Calculated properties

Experiment gives ZnIn2S4 (R3m) a volume of 22.65 Å³/atom (diffraction). When rhombohedral ZnIn2S4 (R3m) is calculated with MACE-MPA-0+D3(BJ) (machine-learned potential), the volume per atom is 22.7 Å^3/atom.
When O8 Si3 Sn1 (C2, #5) is calculated with rigid-ion Morse (force field), the volume per atom is 14.8 Å^3/atom.
In experiments on AlAs (F-43m), the volume is 22.67 Å³/atom (diffraction). When zinc-blende aluminum arsenide (F-43m, #216) is calculated with GGA-PBEsol, the volume per atom is 23.0 Å^3/atom.
When Al1 In3 N2 P2 (Cm, #8) is calculated with PET-OMat-S (machine-learned potential), the volume per atom is 19.1 Å^3/atom.
We ran GGA-PBE on NaBiSe2 (Fd-3m) and found that its volume per atom is 27.5 Å^3/atom.
As measured, NiAl (Pm-3m) has a volume of 11.96 Å³/atom (diffraction). We ran PW91 on NiAl (nickel monoaluminide) (P213, #198) and found that its volume per atom is 12.4 Å^3/atom.
We ran EAM (force field) on Co2 Mo1 Ta3 (Fmm2, #42) and found that its volume per atom is 15.2 Å^3/atom.
We ran PBE+U on Cd1 S2 Zn1 (P-4m2, #115) and found that its volume per atom is 22.7 Å^3/atom.
We ran MACE-MPA-0 (machine-learned potential) on Al1 Co1 Cu1 (F-43m, #216) and found that its volume per atom is 14.2 Å^3/atom.
Experiment gives SiO2 (P3221) a volume of 12.55 Å³/atom (diffraction). When low quartz (silica) is calculated with BKS (force field), the volume per atom is 12.7 Å^3/atom.
We ran PET-OMAD-S (machine-learned potential) on KNa3 (Fm-3m) and found that its volume per atom is 43.7 Å^3/atom.
We ran GFN1-xTB (tight binding) on GeSi4C5 (Cm) and found that its volume per atom is 11.5 Å^3/atom.
When Mo2 W1 (Cmcm, #63) is calculated with GGA-PBEsol, the volume per atom is 15.4 Å^3/atom.
We ran PET-OMAD-S (machine-learned potential) on Pd1 Ti2 Zn1 (P4/mmm, #123) (remark: doubtful: it relaxed to a cell whose proportions differ from the given one's by over 8%) and found that its volume per atom is 15.1 Å^3/atom.
We ran GGA-PBE on Ge2 S3 Sb2 Se2 (Cm, #8) and found that its volume per atom is 25.8 Å^3/atom.
We ran MACE-MPA-0 (machine-learned potential) on Ca5CdO6 (P2/m) and found that its volume per atom is 14.0 Å^3/atom.
Experiment gives GeO2 (P3221) a volume of 13.53 Å³/atom (diffraction). We ran r2SCAN meta-GGA on α-quartz germanium dioxide and found that its volume per atom is 13.6 Å^3/atom.
We ran GGA-PBEsol on Ta3VZr4C4N4 (P3m1) and found that its volume per atom is 11.5 Å^3/atom.
Measurements on Rh (Fm-3m) find a volume of 13.75 Å³/atom (diffraction). When fcc rhodium is calculated with GGA-PBE, the volume per atom is 14.0 Å^3/atom.
We ran rev-vdW-DF2 on Br6 Cd2 Cs1 Rb1 (Fm-3m, #225) and found that its volume per atom is 34.0 Å^3/atom.
When Cd4 Se3 Te1 (P63mc, #186) is calculated with bond-order (force field), the volume per atom is 29.1 Å^3/atom.
We ran MACE-MPA-0 (machine-learned potential) on Ag1 Al12 Au3 (Im-3m, #229) and found that its volume per atom is 16.3 Å^3/atom.
When Hf2 O9 Sn1 Sr3 (Cmmm, #65) is calculated with GGA-PBEsol, the volume per atom is 13.6 Å^3/atom.
We ran PET-OMat-S+D3(BJ) (machine-learned potential) on Mo1 S4 Se2 W2 (Cm, #8) and found that its volume per atom is 18.3 Å^3/atom.